DFT results

Q: What does revTPSS give for Ag3TiF7 in R3m, no. 160?
A: The volume per atom is 13.3 Å^3/atom.

Q: What does r2SCAN give for BaRhSi in P213, no. 198?
A: The volume per atom is 24.4 Å^3/atom.

Q: What does PBEsol give for Pd3GeSe5 in R3, no. 146?
A: The volume per atom is 19.0 Å^3/atom.

Q: What does PBEsol give for Zr2MoSb in P4/mmm, no. 123?
A: The volume per atom is 19.7 Å^3/atom.

Q: What does PBEsol give for FePd4Ni4 in C2/m, no. 12 ((100) biaxial strain, ε = -2%)?
A: The volume per atom is 12.2 Å^3/atom.

Q: What does PET-OMat-S (machine-learned potential) give for Sc2S3 in Fddd (at 0.5 GPa)?
A: The volume per atom is 21.3 Å^3/atom.

Task: estimate the r2SCAN result for Zr2Mn3Ga in R-3m, no. 166 (under 5 GPa pressure).
Answer: volume per atom 14.2 Å^3/atom

Task: estimate the GFN1-xTB (tight binding) result for Ga4Al3As7 in R3, no. 146 (under 6 GPa pressure).
Answer: volume per atom 21.2 Å^3/atom

Task: estimate the r2SCAN result for ε-Au3In.
Answer: volume per atom 18.4 Å^3/atom
In experiments on it, the volume is 17.98 Å³/atom (diffraction).

Q: What does PBE0-1/3 give for Cs2LiCrF6 in P-3m1, no. 164?
A: The volume per atom is 17.4 Å^3/atom.

Q: What does PBEsol give for Nb2AlW12 in I4/m, no. 87?
A: The volume per atom is 15.8 Å^3/atom.

Task: estimate the PBEsol result for Nb2W5 in R-3m, no. 166 ((11-20) biaxial strain, ε = -1%).
Answer: volume per atom 16.0 Å^3/atom